DFT results

With SevenNet-0 (machine-learned potential), we obtain for Pd9Al2Cd (P-3m1, no. 164) a volume of 15.5 Å³ per atom.

Calculations on ordered BiSbS0.5Se0.5Te2 (Cm, no. 8) with rVV10 yield a volume of 32.4 Å³ per atom.

Calculations on Pd3Ag (Pmm2) with HSEsol+SOC yield a volume of 15.0 Å³ per atom.

With LDA, we obtain for VCu (P4/nmm, no. 129) (pressurized to 16 GPa) a volume of 11.2 Å³ per atom.

Calculations on Sn3SiGe4 (Amm2) (+1% biaxial strain in the (100) plane) with GFN1-xTB (tight binding) yield a volume of 26.2 Å³ per atom.

With PET-MAD-S 1.6+D3(BJ) (machine-learned potential), we obtain for Cs2CaH2F2 (I4/mmm, no. 139) (pressurized to 2 GPa) a volume of 20.7 Å³ per atom.

With OFR2, we obtain for TlHfS2Cl (P21/m) a volume of 25.4 Å³ per atom.

With r²SCAN, we obtain for Ca3SnSe4 (P4/mmm) (at 0.5 GPa) a volume of 26.3 Å³ per atom.

With PET-OMat-S (machine-learned potential), we obtain for Cu2HgSnSe2Te2 (Fmm2, no. 42) a volume of 28.3 Å³ per atom.

With LDA, we obtain for ordered Rb0.5K0.5Ba0.5Sr0.5I3 (R3, no. 146) (remark: doubtful: it relaxed to a cell whose proportions differ from the given one's by over 8%) a volume of 43.6 Å³ per atom.

Calculations on Li2TlI3 (P-4m2, no. 115) (pressurized to 4 GPa) with HSE yield a volume of 29.4 Å³ per atom.

With HSE, we obtain for Ta2O5 (Cmmm, no. 65) (+2.4% isotropic strain within the (100) plane) a volume of 14.2 Å³ per atom. In the lab, unstrained Ta2O5 (Pmmm) shows a volume of 12.73 Å³/atom (diffraction).

With LDA, we obtain for Ag2HgSnSTe3 (Cm) (at 8 GPa) a volume of 23.5 Å³ per atom.

Calculations on γ''-NbNi3 (I4/mmm, no. 139) (+1% strain applied along the [110] axis) with PET-OMat-S (machine-learned potential) yield a volume of 12.4 Å³ per atom. In experiments on unstrained NbNi3 (I4/mmm), the volume is 12.14 Å³/atom (diffraction).

Calculations on Ru2RhCo (P2/m, no. 10) with LDA yield a volume of 12.4 Å³ per atom.

With r2SCAN+D3(BJ), we obtain for PH2F3 (Cmcm, no. 63) (pressurized to 1 GPa) (remark: doubtful: it relaxed to a cell whose proportions differ from the given one's by over 8%) a volume of 10.5 Å³ per atom.

Calculations on TeSe2 (C2/m, no. 12) with LDA yield a volume of 26.0 Å³ per atom.

With r²SCAN, we obtain for Ag2Au3Zn (P4/mmm, no. 123) a volume of 16.8 Å³ per atom.

With r2SCAN+D3(BJ), we obtain for chalcopyrite AgAlS2 (pressurized to 1.5 GPa) a volume of 20.5 Å³ per atom. Experimentally, AgAlS2 (I-42d) at ambient pressure has a volume of 20.80 Å³/atom (diffraction).

With GGA-PBEsol, we obtain for In6BiPt3 (Cm, no. 8) a volume of 23.5 Å³ per atom.

Calculations on LuB2C2 (P4/mbm) with r²SCAN yield a volume of 9.7 Å³ per atom. As measured, it has a volume of 9.76 Å³/atom (diffraction).

Calculations on Ba2MgAgAu4Zn4 (C2/m, no. 12) with HISS yield a volume of 22.8 Å³ per atom.

Calculations on Zr2TiGeO8 (Pmmm, no. 47) with SevenNet-0 (machine-learned potential) yield a volume of 11.9 Å³ per atom.

Calculations on In2AlP2Bi (P-3m1, no. 164) with GGA-PBEsol yield a volume of 21.9 Å³ per atom.